DFT results

GaAlNP (P3m1) was studied in GGA-PBEsol, where its atomic volume equals 15.4 Å³/atom.
As measured, unstrained AgF (Fm-3m) has a volume of 14.89 Å³/atom (diffraction). CsCl-type AgF (ε_biax = -1% in the (001) plane) was studied in PET-OMat-S (machine-learned potential), where its atomic volume equals 13.7 Å³/atom.
Al3P2As (Imm2) was studied in PET-OMat-S (machine-learned potential), where its lowest zone-center optical phonon frequency (negative if imaginary) equals 109.0 cm^-1.
Within GGA-PBE, BaHf₂O₆Pb (No. 123) (remark: doubtful) is found to have an average electron effective mass of 0.84 m_e.
Within optB88-vdW, L12 NbRu₃ (remark: without LO-TO splitting) is found to have a top zone-centre optical mode of 195 cm^-1.
Within HSE06@PBE, AlGaSb₂ (No. 160) (-0.75% axial strain in the [0001] direction) is found to have a computed E_g (direct) of 0.809 eV.
AlO₃Sb (No. 99) was studied in rev-vdW-DF2, where its average electron effective mass equals 0.33 m_e.
In the lab, Nb2O5 (amorphous) shows a band gap of 3.4 eV. Within HSE06@PBE, Nb₂O₅ (No. 55) is found to have a computed electronic band gap of 4.38 eV.
Within GGA-PBE, GeHfN₄O₂Si₂ (No. 1) is found to have a unit-cell parameter a of 5.181 angstrom, a unit-cell parameter b of 5.527 angstrom, a c-axis lattice parameter of 5.530 angstrom, a crystallographic density D_x of 4.708 g/cm^3 and a mean nearest-neighbour (NN) spacing of 1.742 angstrom.
Within r²SCAN, TaW (No. 10) (+0.5% axial strain in the [100] direction) is found to have an atomic volume of 16.8 Å³/atom.
KScTi2O6 (Pmm2) was studied in SevenNet-0 (machine-learned potential), where its atomic volume equals 13.0 Å³/atom.
Within PET-OMat-S (machine-learned potential), MgLu2Se4 (Fd-3m) is found to have a formation enthalpy of -1.68 eV/atom.
Within GGA-PBE, layered α-AlLiO₂ (ε_biax = -2.4% in the (0001) plane) is found to have a total energy per atom referenced to zero strain of 14.90 meV per atom and a ⟨σ_∥⟩ (tension positive) of -12.61 GPa.
Within SCAN, CoNi₂PdSi₈ (No. 8) is found to have a mean density of states in a window of roughly ±0.4 eV centred on E_F of 0.188 states/eV per atom.
BaO₆Sc₂Zr (No. 123) was studied in GGA-PBEsol (remark: without LO-TO splitting), where its top zone-centre optical mode equals 824 cm^-1.
As measured, unstrained TiSi2 (Fddd) has a volume of 14.14 Å³/atom (diffraction). Within GGA-PBEsol, C54 TiSi2 (Fddd) (+1% biaxial strain in the (001) plane) is found to have an atomic volume of 14.0 Å³/atom.
Experimentally, Si (diamond cubic, Fd-3m) has a highest zone-centre phonon of 520 cm⁻¹ (single crystal, micro-Raman). Within r²SCAN, bct Si (I4/mmm) (remark: without LO-TO splitting) is found to have a top zone-centre optical mode of 541 cm^-1.
Within PBE+D3, Al₂AsP (No. 156) is found to have an atomic volume of 21.8 Å³/atom.
Within HSEsol, Ge₂O₈PbSi (No. 5) is found to have a computed E_g (direct) of 3.175 eV.
Within PET-MAD-S 1.6 (machine-learned potential), InN₂Sc (No. 156) is found to have a stiffness matrix element C44 of 53.73 GPa.
Zn4TeSe3 (P-43m) (at 8 GPa) was studied in LDA (remark: doubtful), where its relative permittivity ε_r (electronic contribution, averaged over directions) equals 8.180 and its long-wavelength refractive index n_∞ averaged over polarisation directions equals 2.860.
Experiment gives O2Sn (P42/mnm) a band gap of 3.6 eV (n-type). cassiterite (O₂Sn) was studied in PBE0, where its computed electronic band gap equals 3.80 eV.
HfO₆Sr₂Ti (No. 87) was studied in SevenNet-0+D3(BJ) (machine-learned potential) (remark: without LO-TO splitting), where its top zone-centre optical mode equals 811 cm^-1.
MgTe₂Zn (No. 115) was studied in PET-OMAD-S (machine-learned potential), where its formation enthalpy equals -0.60 eV/atom.